First-principles data

Formula & Space group & Case & Functional & Remark & Result & measured \\
\hline
10^19.9 cm⁻³ Nb-doped WSe$_{2}$ from growth at 500 °C and anion share 0.6 & - & - & VASP (PBEsol with hybrid band edges) & in holes, at the solubility limit & log10 of the doping limit per cm³ 19.84 & - \\
Ba2Pt & R-3m & (0001) surface & r2SCAN meta-GGA & - & work function 2.51 eV & - \\
Gd$_{3}$AlN & Pm-3m, #221 & - & r2SCAN meta-GGA & - & density 7.55 g/cm³; energy above competing phases -30 meV/atom; cohesive energy 5.04 eV/atom; states at Fermi level 0.32 per eV per atom & - \\
KBi2Te4 & R-3m & (10-14) surface & r2SCAN meta-GGA & - & ionization energy 4.58 eV & - \\
Cs$_{2}$AgBr$_{3}$ & Pnma, #62 & - & r2SCAN+rVV10 & - & volume 38.0 Å³/atom & - \\
hBN with C on B(-1,-2) B(-3,-3) N(-1,-2) N(-1,-3) at (−1, −1)% strain & - & - & our DFT code (PBE) & - & Huang-Rhys factor S 2.52; Stark dipole 18.9 D; triplet above the ground state 1.34 eV & - \\
PdAsSe & P2$_{1}$3, #198 & - & r2SCAN meta-GGA & - & density 7.46 g/cm³; energy above competing phases -48 meV/atom; cohesive energy 3.55 eV/atom; states at Fermi level 0.52 per eV per atom & PdAsSe (kalungaite, Pa-3): density = 7.59 g/cm³ (calculated from X-ray cell, natural mineral) \\
ZrAs$_{2}$O$_{7}$ & P2$_{1}$2$_{1}$2$_{1}$, #19 & - & r2SCAN meta-GGA & - & volume 16.6 Å³/atom & - \\
WC electrode on a bilayer dielectric of 2.3-nm-thick HfO$_{2}$ and 0.5-nm-thick SiO$_{2}$ with 3 nitrogen atom(s) in the oxygen plane & - & - & DFT (PBE) & - & work of separation 6.41 J/m² & - \\
Cu/Ru(0001) at −1% strain, 150 °C, 100 Pa & - & - & our DFT code (PBE) & - & lowest exchange energy with the second layer 1.28 eV; barrier of O + H 1.08 eV; log10 of the cleaning time in seconds -0.01 & - \\
crystal of CuGaSe$_{2}$ grown at anion share 0.62, copper share 1 and a temperature of 950 °C, with beryllium doping of 10^16 per cm³ & - & - & our DFT code (r2SCAN) & - & acceptor level 0.0408 eV; supersaturation -1.30 eV & - \\
Sr$_{3}$Al$_{2}$Sn$_{2}$ & Immm, #71 & (010) facet & DFT (PBE) & - & surface energy 0.35 J/m2 & - \\
RhCuAs$_{4}$ & P2/m, #10 & - & r2SCAN+rVV10 & - & net magnetic moment 0.00 μB/atom & - \\
Y$_{3}$Sn & Pm-3m, #221 & (211) facet & DFT (PBE) & - & surface energy 1.01 J/m2 & - \\
DyCo3B2 & P6/mmm & interstitial H & r2SCAN meta-GGA & 4f moments left out & binding energy of one added H atom -0.20 eV; volume that one added H atom takes up 3.3 Å³; change of the cell's net moment with one H atom added 0.07 μB & - \\
ErAl$_{2}$Si$_{2}$ & P-3m1, #164 & - & r2SCAN meta-GGA & - & density 4.70 g/cm³; energy above competing phases 3 meV/atom; states at Fermi level 0.29 per eV per atom & - \\
cinnabar-type HgTe & - & - & HSE06 hybrid DFT & - & calculated least direct gap 1.27 eV & HgTe (F-43m): band gap = 0 eV (a semimetal, at an unstated temperature) \\
MnP-type MoAs & - & - & DFT (PBE) & - & formation energy -0.23 eV/atom & - \\
Al2O3: α-Al2O3 with 4 N added and 2 O removed, in charge state −2, structure a8b422 & - & - & our DFT code (PBEsol) & - & energy from the start -0.57 eV & - \\
10^20.2 cm⁻³ Al-doped 4H-SiC from growth at 1600 °C and anion share 0.7 & - & - & our DFT code (r2SCAN) & - & log10 of the holes per cm³ 19.77; log10 of the compensating charge per cm³ 16.1; supersaturation 0.158 eV & - \\
Y$_{3}$Cu$_{4}$Si$_{4}$ & Immm, #71 & compare: mixture & PBE against the same mixture & - & energy in PBE above the mixture of its competing phases 0.0 meV per atom & - \\
Si: the Si(001) surface with 2 P and 2 H added, structure b5d3bf & - & - & our DFT code (PBEsol) & - & energy from the start -2.89 eV & - \\
ZnPdSb2F16 & P-1 & - & HSE06 hybrid DFT & - & calculated least direct gap 3.90 eV & - \\
cubic perovskite KTaO$_{3}$ & - & - & HSE06 hybrid DFT & - & calculated least direct gap 4.23 eV & smallest direct gap = 4.35 eV (single crystal, spectroscopic ellipsometry) \\